{"compound": "AlTi4SiN2(11-20)", "space_group": "P-6m2, hexagonal", "system": "4.4 Å thick film", "method": "r2SCAN+D3(BJ)", "surface energy [J/m²]": 2.65}
{"compound": "PtNiCu2", "space_group": "I4/mmm", "system": "Fe substituting for Ni, 1 in 8", "method": "DFT-r2SCAN", "remark": "doubtful", "lattice constant a [Å]": 3.661, "lattice constant c [Å]": 7.357}
{"compound": "ZnSiO3", "space_group": "R3c, rhombohedral", "experiment": "ZnSiO3 (C2/c): volume 11.05 Å³/atom (diffraction)", "method": "DFT-r2SCAN", "volume [Å³ per atom]": 8.4}
{"compound": "Pb2YSbO6", "space_group": "C2/m, monoclinic", "system": "neutral point defect V(Sb), supercell size: 40 atoms, reference: pure elements", "method": "DFT (LDA)", "remark": "doubtful: it includes the strain energy of another functional's geometry", "defect formation energy [eV]": 10.70}
{"compound": "V8N(1 0 0)", "space_group": "P42/mnm, tetragonal", "system": "4.3 Å thick film", "method": "HISS", "remark": "doubtful: it includes the strain energy of another functional's geometry", "surface energy [J/m²]": 3.05}
{"compound": "Ni6SiS2", "space_group": "I4mm", "system": "(100) surface, 3.5 Å film", "method": "SG4", "work function [eV]": 4.64}
{"compound": "TiFe4In", "space_group": "F-43m", "system": "Ta substituting for Ti, 1 in 4", "method": "DFT-PBEsol", "remark": "doubtful", "density of states within about 0.4 eV of the Fermi level [states/eV per atom]": 0.802, "spin polarisation near the Fermi level [%]": -3.16, "net spin moment of the cell [μB]": 24.42, "largest spin moment on one atom [μB]": 1.768}
{"compound": "β-PbO2", "space_group": "P42/mnm", "system": "Fe substituting for Pb, 1 in 8", "method": "DFT-PBEsol", "remark": "doubtful: the moment doesn't fit the electron count, so bands are partly filled on this k-mesh", "net spin moment of the cell [μB]": 2.741, "largest spin moment on one atom [μB]": 2.235}
{"compound": "Ba2SnTiO6", "space_group": "Fm-3m", "method": "DFT-r2SCAN", "theoretical widest gap near the Fermi level [eV]": 3.404, "theoretical gap between filled and empty levels [eV]": 3.404}
{"compound": "HfMoSb", "space_group": "I4/mmm", "system": "neutral Hf-on-Mo antisite, 30-atom cell", "method": "DFT-r2SCAN", "mean outward shift of the defect site's first shell of neighbours [Å]": 0.056, "largest shift of a host atom [Å]": 0.146}
{"compound": "Zr3Lu4O12", "space_group": "P-1, triclinic", "system": "point defect Sc(Zr) (site 2 of 2), 1 of 6 replaced", "method": "DFT-PBEsol", "substitution energy [eV]": 2.42}
{"compound": "Ti2N(10-10)", "space_group": "P-31m, trigonal", "system": "11.8 Å thick film", "method": "r2SCAN+D3(BJ)", "surface energy [J/m²]": 2.93}
{"compound": "Ir2Pt", "space_group": "Cmcm", "system": "(010) surface, 11.6 Å film", "method": "DFT-HSE06", "density of states within about 0.2 eV of the Fermi level [states/eV per atom]": 0.755}
{"compound": "Cu3Pd13", "space_group": "Amm2, orthorhombic", "system": "point defect Ni(Pd) (site 3 of 7), 1 of 26 replaced", "method": "DFT-PBEsol", "density of states within about 0.4 eV of the Fermi level [states/eV per atom]": 1.411, "spin polarisation near the Fermi level [%]": -8.30, "net spin moment of the cell [μB]": 2.993, "largest spin moment on one atom [μB]": 0.847}
{"compound": "Cu5Si", "space_group": "P-62m, hexagonal", "method": "DFT-r2SCAN", "volume [Å³ per atom]": 11.5}
{"compound": "Ga4AuPd3Ca2", "space_group": "P-4m2, tetragonal", "system": "neutral point defect V(Pd) (4-fold site), supercell size: 30 atoms, reference: pure elements", "method": "MS-B86bl", "remark": "doubtful: it includes the strain energy of another functional's geometry", "defect formation energy [eV]": 1.43}